Simulation summary

rSCAN run on orthorhombic cobalt nickel silicide CoNiSi4 (Pmmn), neutral Co antisite on the Ni site, 24-atom cell, from the pure elements (remark: doubtful: it includes the strain energy of another functional's geometry) finished: E_f = -0.12 eV
MACE-MPA-0 (machine-learned potential) run on triclinic SiGe (P1), neutral Si vacancy defect (site 4 of 4), 32-atom cell, Ge-rich finished: E_f = 1.97 eV
MACE-MPA-0 (machine-learned potential) run on CaZn2Sb2 (P-3m1), neutral Ca vacancy, 30-atom cell, from the pure elements finished: E_f = 2.71 eV
PBE+D3(BJ) run on hexagonal tantalum molybdenum sulfide TaMoS4 (P-6m2), neutral Ta vacancy defect, 24-atom cell, from the pure elements finished: E_f = 5.54 eV
DFT-PBEsol run on SnGeO4 (Cmmm), neutral Ge vacancy, 24-atom cell, from the pure elements finished: E_f = 11.79 eV
DFT-r2SCAN run on Zr3GeO8 (I-42m), neutral Zr vacancy (8-fold site), 24-atom cell, from the pure elements (remark: doubtful: it includes the strain energy of another functional's geometry) finished: E_f = 18.23 eV
MACE-MPA-0 (machine-learned potential) run on hexagonal VCa3CAs2 (P-6m2), neutral As antisite on the C site, 28-atom cell, from the pure elements finished: E_f = -2.21 eV
DFT-PBE run on rhombohedral tantalum niobium nitride Ta2NbN3 (R32), neutral N vacancy defect, 24-atom cell, from the pure elements (remark: doubtful: it includes the strain energy of another functional's geometry) finished: E_f = 4.63 eV
DFT-r2SCAN run on orthorhombic SnSi3O8 (Cmmm), neutral Si vacancy defect (site 2 of 2), 24-atom cell, from the pure elements finished: E_f = 14.32 eV
DFT (LDA) run on trigonal yttrium indium aluminum nitride YInAlN3 (P3m1), neutral Al vacancy defect, 24-atom cell, from the pure elements (remark: doubtful: it includes the strain energy of another functional's geometry) finished: E_f = 7.29 eV
PET-OMat-S+D3(BJ) (machine-learned potential) run on trigonal Cd2SeTe (P3m1), neutral Cd antisite on the Te site, under +1.5% of biaxial strain in the (0001) plane, 36-atom cell, from the pure elements finished: E_f = 2.85 eV
WC run on Sc4S3Se3, neutral Se antisite on the S site (6-fold site) in a sheet, 20-atom cell, from the pure elements (remark: doubtful: it includes the strain energy of another functional's geometry) finished: E_f = 0.39 eV
LAK run on rhombohedral titanium nickel silicide TiNiSi4 (R-3m), neutral Si vacancy defect (7-fold site), 24-atom cell, from the pure elements (remark: doubtful: it includes the strain energy of another functional's geometry) finished: E_f = 1.42 eV
MACE-MPA-0 (machine-learned potential) run on monoclinic yttrium scandium aluminum nitride YSc3AlN5 (Cm), neutral Sc vacancy defect (site 1 of 3), 50-atom cell, from the pure elements finished: E_f = 6.86 eV
LAK run on orthorhombic FeS2, neutral Fe antisite on the S site, under +2% of biaxial strain in the (001) plane, 24-atom cell, Fe-rich (remark: doubtful: it includes the strain energy of another functional's geometry) finished: E_f = 2.99 eV
DFT-r2SCAN run on osbornite (TiN), neutral H in an interstitial position, 32-atom cell, N-rich (remark: doubtful: it includes the strain energy of another functional's geometry) finished: E_f = 2.52 eV
DFT-PBE run on monoclinic aluminum sulfide Al2S3 (Cc), neutral S vacancy defect (site 1 of 3), 30-atom cell, S-rich finished: E_f = 2.69 eV
DFT-r2SCAN run on Ga4AlSb5 (Cm), neutral Sb-on-Ga antisite (site 3 of 4), 30-atom cell, from the pure elements (remark: doubtful: it includes the strain energy of another functional's geometry) finished: E_f = 1.80 eV
DFT-r2SCAN run on Al2AsSb (P-4m2), neutral Sb vacancy, 32-atom cell, from the pure elements (remark: doubtful: it includes the strain energy of another functional's geometry) finished: E_f = 3.32 eV
PBE+D3(BJ) run on GaSe (P-6m2), neutral Ga-on-Se antisite (site 1 of 2), 32-atom cell, Ga-rich finished: E_f = 1.74 eV
DFT (LDA) run on trigonal SnSi5C6 (P3m1), neutral C vacancy defect (site 3 of 6), 48-atom cell, from the pure elements (remark: doubtful: it includes the strain energy of another functional's geometry) finished: E_f = 3.92 eV
PET-OMat-S (machine-learned potential) run on monoclinic SnSi5Ge5C (Pm), neutral Cu in an interstitial position, 24-atom cell, from the pure elements finished: E_f = 0.29 eV
PBE+D3(BJ) run on trigonal Ga3InTeSe3 (P3m1), neutral Ga vacancy defect (next to 1 Ga and 3 Se), under -0.75% of biaxial strain in the (0001) plane (on the ordered crystal's own axes), 32-atom cell, from the pure elements finished: E_f = 1.36 eV
SevenNet-0 (machine-learned potential) run on trigonal indium gallium aluminum antimonide InGaAlSb3 (P3m1), neutral In antisite on the Al site, 24-atom cell, from the pure elements finished: E_f = 0.15 eV
DFT-PBEsol run on hexagonal Au-In-Ga compound Au2InGa2 (P63/mmc), neutral B in an interstitial position, 30-atom cell, from the pure elements finished: E_f = 2.39 eV
MACE-MPA-0 (machine-learned potential) run on cubic barium zirconium titanium oxide Ba2ZrTiO6 (Fm-3m), neutral Ti antisite on the Zr site, 40-atom cell, from the pure elements finished: E_f = 0.69 eV
PET-MAD-S 1.6+D3(BJ) (machine-learned potential) run on hexagonal tin carbide SnC (P63mc), neutral Sn antisite on the C site (site 1 of 3), 48-atom cell, Sn-rich finished: E_f = 4.40 eV
SCAN run on trigonal Ge3C (P3m1), neutral C vacancy defect, 36-atom cell, Ge-rich (remark: doubtful: it includes the strain energy of another functional's geometry) finished: E_f = -0.67 eV
SevenNet-0 (machine-learned potential) run on orthorhombic TiSi2O6 (C222), neutral Si vacancy defect, 36-atom cell, from the pure elements finished: E_f = 13.42 eV
MEAM (force field) run on hcp Al (P63/mmc), neutral lattice vacancy, 48-atom cell, from the pure elements finished: E_f = 0.65 eV [observed: Al (Fm-3m): vacancy formation energy 0.66 eV (by positron annihilation)]
DFT (LDA) run on monoclinic yttrium niobium oxide YNbO4 (P21), neutral native Y interstitial, 24-atom cell, from the pure elements (remark: doubtful: it includes the strain energy of another functional's geometry) finished: E_f = 0.84 eV
DFT-r2SCAN run on In6SbAs4P (Cm), neutral Sb interstitial, 36-atom cell, from the pure elements (remark: doubtful: it includes the strain energy of another functional's geometry) finished: E_f = 3.03 eV